Compound; Symmetry; Case; Method; Remark; ω_max(Γ) [cm⁻¹]; experimental value
vanadium carbide; Fm3̄m; keeping the TiC lattice; rev-vdW-DF2; without LO-TO splitting; 414; -
NbMo; Cmmm; P = 4 GPa; PBE; without LO-TO splitting; 251; -
K₂AgSbCl₆; Fm3̄m; P = 2 GPa; PBEsol; without LO-TO splitting; 311; -
HfZr2TiSe8; I-42m; -; SevenNet-0+D3(BJ) (machine-learned potential); without LO-TO splitting; 243; -
RuNiSi₄; R3̄m; -; PET-OMat-S (machine-learned potential); without LO-TO splitting; 344; -
niobium phosphide; I4₁md; -; rSCAN; without LO-TO splitting; 390; highest zone-centre phonon = 391 cm⁻¹ (single crystal, Raman at room temperature)
PbGe; F-43m; -; CHGNet 0.3.0 (machine-learned potential); without LO-TO splitting; 162; -
NbSiC₂; R3m; -; PET-MAD-S 1.6 (machine-learned potential); without LO-TO splitting; 770; -
ordered Zr₅Al₀.₅Ga₀.₅Si₃; P3̄1m; -; PET-MAD-S 1.6 (machine-learned potential); without LO-TO splitting; 372; -
wurtzite gallium arsenide; P6₃mc; biaxial ε∥ = -3%, (0001) plane; PBE; without LO-TO splitting; 271; GaAs (P63mc): highest zone-centre phonon = 267 cm⁻¹ (nanostructure, Raman scattering at room temperature)
cubic Laves phase HfCr₂; -; -; revPBE; without LO-TO splitting; 348; -
osbornite (titanium nitride); -; uniaxial strain ε = +0.5% along [111]; GFN1-xTB (tight binding); without LO-TO splitting; 281; -
HfWCSi; R3m; -; PET-MAD-S 1.6 (machine-learned potential); without LO-TO splitting; 626; -
ordered K₀.₅Li₀.₅Ta₀.₅Nb₀.₅O₃; C2; -; PBE; without LO-TO splitting; 749; -
K₄ZnSbAs; R3m; -; PET-OMAD-S (machine-learned potential); without LO-TO splitting; 310; -
ScBN₂; R3m; keeping the GaBN₂ lattice; PBEsol; without LO-TO splitting; 1173; -
2H-tungsten diselenide; -; -; rVV10; without LO-TO splitting; 290; highest zone-centre phonon = 310 cm⁻¹ (resonant Raman scattering)
Ni₂AgSn₂; P3m1; -; SevenNet-l3i5 (machine-learned potential); without LO-TO splitting; 217; -
NbWAl₆; P4/mmm; P = 4 GPa; PET-OMat-S (machine-learned potential); without LO-TO splitting; 386; -
PbSi₃C₂Ge₂; Cm; -; MACE-MPA-0 (machine-learned potential); without LO-TO splitting; 662; -
ScCuS₂; P3m1; P = 1.5 GPa; PBE; without LO-TO splitting; 364; -
ordered In₀.₅Al₀.₅Sb; I4̄2d; +3% biaxial strain in (001), no Poisson relaxation; PET-MAD-S 1.6+D3(BJ) (machine-learned potential); without LO-TO splitting; 291; -
wurtzite InN; P63mc; at 4.5 GPa; PBE+D3; without LO-TO splitting; 568; InN (F-43m): highest zone-centre phonon = 457 cm⁻¹ (film, Raman scattering)
ordered In₀.₂₅Ga₀.₅Al₀.₂₅P; Amm2; -3% biaxial strain in (100), no Poisson relaxation; PBEsol; without LO-TO splitting; 450; -